compound; symmetry; case; functional; remark; result; lab value
Ni31Si12; P321; -; r2SCAN meta-GGA; -; bulk modulus 223 GPa; -
zircon-type yttrium vanadate; -; -; HSE06 hybrid DFT; -; static permittivity 11.5; static permittivity 9.9 (polycrystal, microwave dielectric measurement)
Ru2Ra3O7; I4/mmm; -; r2SCAN meta-GGA; -; volume 15.2 Å³/atom; -
Co9Si4B2; I-42m; -; r2SCAN meta-GGA; -; energy of the cheapest swap of two unlike atoms 1.75 eV; -
Ni3Zr2Si (11-20) surface; P63/mmc; spin-unpolarized; DFT (PBEsol); -; work function 4.53 eV; -
Fe5MnGe3 (0001) surface; P-31m; -; RPBE; -; "adsorption energy of H by RPBE -0.08 eV; adsorption energy of Cl by RPBE -1.23 eV; adsorption energy of H less that of Cl by RPBE 1.14 eV"; -
ScBiSe; P4/nmm; -; HSE06 with spin-orbit coupling; -; narrowing of HSE06's band gap by spin-orbit coupling 0.00 eV; -
barium divanadate (010) surface; P-1; -; the study of adsorption in HSE06 (starting from r2SCAN's structures); -; "adsorption energy of H2O by HSE06 -0.80 eV; adsorption energy of NH3 by HSE06 -0.63 eV; adsorption energy of H2O less that of NH3 by HSE06 -0.17 eV"; -
ZnCa4O5; R-3m; -; r2SCAN+rVV10; -; energy of formation -2.91 eV/atom; -
cubic cadmium(II) telluride; -; -; a search for surface states (r2SCAN+rVV10); -; computed semilocal surface band gap 1.17 eV; -
AlInCu2S4; I-4; -; the study of doping limits (r2SCAN, against HSE06's band edges); -; "n-type doping limit below the conduction-band bottom 0.48 eV; p-type doping limit above the valence-band top -0.09 eV"; -
Ruddlesden–Popper TiSmNaO4; P4/nmm; -; HSE06 hybrid DFT; 4f levels left out; computed band gap 4.28 eV; -